First-principles data

r²SCAN run on rhombohedral CoPt3Cu3 (space group R3m), (11-20) surface plane, 4.0 Å thick layer finished: N(E) within ~0.2 eV of E_F = 0.754 states/eV per atom, spin polarization ratio near the Fermi energy = -42.65 %, largest on-site spin moment = 2.082 μ_B
LDA run on tetragonal NpAsTe (space group P4/nmm) finished: total magnetic moment per atom = 1.2 μ_B/atom
PBEsol run on orthorhombic Cr2CoC (space group Pnma), (100) surface plane, 7.7 Å thick layer finished: total magnetic moment per atom = 0.3 μ_B/atom
MACE-MPA-0+D3(BJ) (machine-learned potential) run on tetragonal RuAl2 (space group I4/mmm) finished: V/N = 13 A^3/atom
r²SCAN+SOC run on tetragonal MgLa9Sn2 (space group P4/mmm), neutral antisite Mg on the La sublattice (site 2 of 4), pure-element reservoirs, 24-atom supercell (remark: doubtful: it includes the strain energy of another functional's geometry) finished: energy of formation = 0.5 eV
PBEsol run on tetragonal MgRh4In3 (space group I4/mmm), neutral antisite Mg on the In sublattice (site 1 of 2), 32 atoms/cell finished: N(E) within ~0.4 eV of E_F = 0.271 states/eV per atom
PBEsol run on MoMnIr2 (space group P4/mmm), neutral Mo vacancy, 32-atom cell (remark: doubtful) finished: N(E) within ~0.4 eV of E_F = 0.740 states/eV per atom, spin polarization ratio near the Fermi energy = -15.95 %, net magnetic moment of the simulation cell (spin only) = 12.11 μ_B, largest on-site spin moment = 2.236 μ_B
HLE16 run on orthorhombic InGaSSe (space group Pmn21), (100) surface plane, 3.9 Å thick layer finished: ionization potential = 6.9 eV
r²SCAN run on orthorhombic MgCuPI (space group Pmm2), Te on the P site, 25% Te substitution finished: lattice parameter a = 3.817 Å, lattice constant b = 4.375 Å, c-axis length = 6.464 Å, average bond length at the dopant site (4 nearest neighbors) = 2.683 Å, ΔV_atom/V_atom = 4.616 %
rVV10 run on NbTeS (space group Cm) finished: lattice parameter a = 6.077 Å, lattice constant b = 3.519 Å, c-axis length = 13.23 Å, density = 5.999 g/cm³, mean nearest-neighbour distance = 2.678 Å, mean nearest-neighbour (NN) distance of tellurium for a coordination number of 3 = 2.822 Å
AM05 run on tetragonal BaAl2Ge2 (space group I4/mmm), Si on the Ge site, 1 out of 10 (remark: doubtful: it includes the strain energy of another functional's geometry) finished: ΔE_sub = 0.2 eV
SevenNet-0 (machine-learned potential) run on tetragonal MgSc3Fe2 (space group P4/mmm) finished: V/N = 18 A^3/atom
vdW-DF-C09 run on monoclinic Sc4GaTe2Se (space group P2/m), neutral interstitial Te, pure-element reservoirs, 32-atom supercell (remark: doubtful: it includes the strain energy of another functional's geometry) finished: energy of formation = 1.7 eV
r²SCAN run on Zr2PtGe, (010) thin film, thickness: approx. 8 Å, indexing: ordered cell, substitution: Ag for outermost Pt finished: work function = 3.7 eV
PBEsol run on rhombohedral ZrTi4N2 (space group R-3m), neutral Ti vacancy (site 1 of 2), pure-element reservoirs, 28-atom supercell finished: energy of formation = 3.3 eV
PBEsol run on tetragonal ordered Si0.5Sn0.5 (space group P4322) finished: V/N = 27 A^3/atom
r²SCAN run on scheelite-type SrMoO4, Ti on the Mo site, 1 out of 4 (remark: doubtful) finished: largest on-site spin moment = 0.697 μ_B
HSE12 run on Pb8Cd2SeS5Te4 (space group Cm) (remark: doubtful: the cells may differ in a second way, such as a distortion that only some of them made, so their differences needn't come from the stated change) finished: computed VBM–CBM gap = 1.3 eV
MACE-MPA-0 (machine-learned potential) run on monoclinic MgCdHgTe3 (space group Cm) finished: E_f = -0.5 eV/atom
r²SCAN run on trigonal CsRbLi2Mo2O8 (space group P3) (remark: doubtful) finished: m_e* = 5.45 m0
HSE06 run on Ga4N3P, (11-20) thin film, thickness: approx. 8 Å, indexing: ordered cell, substitution: As for outermost P finished: ionization potential = 5.2 eV
BEEF-vdW run on orthorhombic Cu2Zn3 (space group Fdd2) finished: N(E) within ~0.2 eV of E_F = 0.225 states/eV per atom
revM11 run on monoclinic Zn7S6Se (space group Cm), neutral interstitial S, 28 atoms/cell finished: computed maximum gap around the Fermi energy = 7.892 eV, computed HOMO-LUMO gap = 7.892 eV
r²SCAN run on alpha-MoB2 finished: lattice parameter a = 3.017 Å, c-axis length = 3.324 Å [experiment: a = 3.039 Å (powder, 300 K, X-ray diffraction)]